Calculated properties

compound	space group	case	theory	remark	result	measured
CaPbZrTiO6	No. 6	-	DFT (PBEsol)	doubtful	hole mass (harmonic mean over directions) 1.741 m_e	-
MoSSe	-	nanosheet	DFT (PBE)	without LO-TO splitting	highest zone-center phonon frequency 426 cm-1	-
GaN	Fm-3m	on the lattice of AlN	DFT (PBEsol)	-	mean distance to the nearest neighbour 2.022 Å; mean distance from the Ga site to its 6 nearest neighbours 2.022 Å	-
body-centered cubic elemental lithium	-	-	DFT (PBEsol)	-	volume 20.3 Å³/atom	volume = 21.61 Å³/atom (293 K, diffraction)